DFT results

PET-MAD-S 1.6 (machine-learned potential) predicts that TiMoCN (R3m) has a bulk modulus of 277 GPa.

SevenNet-0 (machine-learned potential) predicts that MoMnO4 (Cmmm) (remark: doubtful: it relaxed to a cell whose proportions differ from the given one's by over 8%) has a bulk modulus of 115 GPa.

DFT (PBE) predicts that fcc Co has a bulk modulus of 204 GPa. In experiments on it, the bulk modulus is 182 GPa (300 K).

PET-OMat-S (machine-learned potential) gives BaIn2Al2 (Imm2) a bulk modulus of 42 GPa.

MACE-MPA-0 (machine-learned potential) gives Cd5BeS3Se3 (P3m1) a bulk modulus of 49 GPa.

PET-OMAD-S (machine-learned potential) gives ordered In0.75Ga0.25P (P-43m) a bulk modulus of 67 GPa.

GFN1-xTB (tight binding) gives GaB3P4 (Amm2) (ordered Ima2 structure) a bulk modulus of 120 GPa.

DFT-LDA predicts that W3Pt (Pm-3m) has a bulk modulus of 346 GPa.

PET-MAD-S 1.6 (machine-learned potential) predicts that PtSnO2 (R-3m) has a bulk modulus of 139 GPa.

PET-OMat-S (machine-learned potential) predicts that GeHf5N8 (I-4) has a bulk modulus of 109 GPa.

Stillinger-Weber (force field) predicts that HgCd4S3Se2 (R3m) has a bulk modulus of 58 GPa.

PET-MAD-S 1.6 (machine-learned potential) gives Mg2Hg4S3Se3 (P3m1) a bulk modulus of 50 GPa.